Mg3Al2N4 in C2/c, no. 15; r2SCAN; cell volume per atom 10.8 Å3/atom
Ag2Cu2Al in R3m, no. 160; PBE; density of states within about 0.2 eV of the Fermi energy 0.289 states/eV per atom
HfSiC2 in P63mc, no. 186, at 5 GPa; PBEsol; ΔV/V0 -2.688 %
GeSb2S4, sheet; LDA; lattice constant a 3.769 angstrom; mean nearest-neighbor separation 2.614 angstrom; geometric thickness (center to center of the outermost atoms) 9.712 angstrom
LuScSi2O7 in C2/c, no. 15; PBEsol; cell volume per atom 12.0 Å3/atom
Cs3RbCl4 in Cmmm, no. 65, -1% uniaxial strain along [010]; PBE; cell volume per atom 35.4 Å3/atom
Sn3S2Se4 in C2/m, no. 12, +0.5% biaxial strain in the (100) plane; PBE+D3(BJ); strain energy per atom 0.217 meV per atom; average in-plane stress (tensile positive) 0.360 GPa
YLuTa2O8 in C2, +1% uniaxial strain along [010]; WC; calculated minimum direct band gap 4.124 eV
AsB3O6 in C2; LDA; calculated band gap 4.60 eV
Fe2PtPdNi4 in Amm2, no. 38, -0.5% uniaxial strain along [001]; PET-OMat-S (machine-learned potential); strain energy per atom 0.128 meV per atom; σ_uniaxial (tensile > 0) -0.679 GPa
In3Al2As2Sb3 in R3m, no. 160, +2% biaxial strain in the (0001) plane; PBE; strain energy per atom 7.063 meV per atom; average in-plane stress (tensile positive) 1.775 GPa
ScGaO3 in R3c, no. 161; PBEsol; lattice constant a 5.174 angstrom; lattice constant c 13.74 angstrom; volumetric mass density 5.089 g/cm³; mean nearest-neighbor separation 1.960 angstrom
ZrTi3O8 in P2, at 10 GPa; PBEsol; maximum first-shell bond length around zirconium 2.204 angstrom; ΔV/V0 -5.532 %
N-phase NaNbO3, +2.4% biaxial strain in the (0001) plane, other dimensions held; PET-OMat-S (machine-learned potential); strain energy per atom 10.31 meV per atom; average in-plane stress (tensile positive) 4.988 GPa
TaTi3Te8 in P-3m1, no. 164; LDA; calculated band gap 0.00 eV
HgMgSeTe in R3m; PBE+D3(BJ); cell volume per atom 30.5 Å3/atom
LaScAl2O6 in Imm2, no. 44; PBEsol; hole effective mass (harmonic mean over directions) 1.070 m₀
K2AuP in Cmcm, no. 63; PBE0; calculated minimum direct band gap 2.199 eV
NiAs-type MoN in P63/mmc, +1.5% uniaxial strain along [0001]; PBEsol; cell volume per atom 9.8 Å3/atom [experiment: unstrained MoN (P63mc): volume = 10.01 Å³/atom (diffraction)]
RbCuAlN2 in P-4m2, no. 115, -1% biaxial strain in the (001) plane; PBE; calculated band gap 0.00 eV
Au4Al5Ga3 in P-42m, no. 111, P-42m order with 58% unlike pairs; optB88-vdW; density of states within about 0.4 eV of the Fermi energy 0.336 states/eV per atom
GaAl3O6 in R3, no. 146, -1.5% biaxial strain in the (11-20) plane; PBEsol; strain energy per atom 6.337 meV per atom; average in-plane stress (tensile positive) -7.459 GPa
fcc Co; LDA; magnetization M 1.55 μ_B/atom [experiment: saturation moment per atom = 1.8 μB (fcc)]
YbPd2Pb2 in I4/mmm, no. 139, at 1.5 GPa; PBEsol; ΔV/V0 -1.946 %
SnGeO2, 2D slab; HSEsol (remark: doubtful); ionization energy 6.29 eV
NaYBi6 in P4/mmm, no. 123, +0.75% uniaxial strain along [001]; PET-OMAD-S (machine-learned potential); cell volume per atom 29.1 Å3/atom
HfZrTi2O8 in Cmm2, no. 35, +0.5% uniaxial strain along [100]; r2SCAN; calculated minimum direct band gap 2.834 eV
CuScF2Cl2 in P4mm, no. 99; LDA; cell volume per atom 15.3 Å3/atom
ZrVTa2Ti2C6 in P3m1, no. 156, -3% biaxial strain in the (0001) plane; LDA (VWN) (remark: doubtful: it includes the strain energy of another functional's geometry); strain energy per atom 19.17 meV per atom
MgGeN2 in R-3m, no. 166, +1% biaxial strain in the (0001) plane; HSE06@PBE; calculated minimum direct band gap 3.968 eV [experiment: MgGeN2 (Pna21): band gap = 4.28 eV (film, optical transmittance)]
Ti4S7Se in P3m1, no. 156, on the lattice of Sn4S7Se; rev-vdW-DF2 (remark: doubtful: the gap is so narrow that the bands may be crossed or inverted); calculated band gap 0.10 eV
CaCuNiP2 in I-4m2, no. 119, on the lattice of CaAgNiP2; r2SCAN; calculated band gap 0.00 eV